r2SCAN gives C7 Mo6 W1 in P-6m2 ((11-20) plane strained biaxially by -1.6%) a density of states within about 0.4 eV of the Fermi level of 0.197 states/eV per atom, an energy relative to the unstrained cell of 14.00 meV/atom and a mean in-plane stress, positive in tension of -13.78 GPa.

GFN1-xTB (tight binding) predicts that Mo3ReS8 in Imm2 (+1% biaxial strain in the (001) plane) (remark: doubtful: it relaxed to a cell whose proportions differ from the given one's by over 8%) has a density of states within about 0.4 eV of the Fermi level of 0.225 states/eV per atom, an energy relative to the unstrained cell of 1.113 meV/atom and a mean in-plane stress, positive in tension of 0.971 GPa.

PBEsol gives ordered Cd0.25Zn0.75Se in Amm2 a volume of 23.8 Å³ per atom.

RPBE predicts that a sheet of W2S3Se (on the lattice of Re2S3Se) (remark: doubtful) has an electron affinity of 3.79 eV.

LDA gives In2 Pb3 S6 in P3m1 a volume of 27.3 Å³ per atom.

PBE gives Cu4 Li1 Y1 in F-43m a density of states within about 0.2 eV of the Fermi level of 0.630 states/eV per atom.

PBEsol+D3 gives antimony tritelluride in R-3m ((0001) plane strained biaxially by +1%) an energy relative to the unstrained cell of 1.310 meV/atom and a mean in-plane stress, positive in tension of 0.756 GPa.

r2SCAN predicts that Cs2 F6 Mo1 Na1 in Fm-3m ((111) plane strained biaxially by +2.4%) has a net magnetic moment of 0.30 μB per atom.

MACE-MPA-0 (machine-learned potential) predicts that RbMgHBr2 in Pmmm has a volume of 25.2 Å³ per atom.

PET-OMAD-S (machine-learned potential) predicts that ordered Sn2.5Ge0.5C2 in P3m1 (remark: doubtful: it relaxed to a cell whose proportions differ from the given one's by over 8%) has a bulk modulus of 104 GPa.

PBEsol predicts that a sheet of WMoTe4 (+0.8% biaxial strain in its plane) (remark: without LO-TO splitting) has a highest zone-center phonon frequency of 286 cm⁻¹.

PBE predicts that a sheet of Ge2SSe has a calculated smallest direct gap of 1.447 eV.

PBE gives Nb3Fe2CoB in Fd-3m a largest spin moment on one atom of 1.930 μB.

PBEsol0 gives Al1 As4 B1 Ga2 in Pm (-1.5% [100] uniaxial strain) a calculated smallest direct gap of 1.994 eV.

PBE predicts that O6 Pt1 Sr3 Zn1 in R-3c has a volume of 14.1 Å³ per atom. As measured, it has a volume of 13.65 Å³/atom (293 K, diffraction).

MACE-MPA-0 (machine-learned potential) gives Ba3 Fe1 N3 in P63/m (remark: without LO-TO splitting) a highest zone-center phonon frequency of 665 cm⁻¹.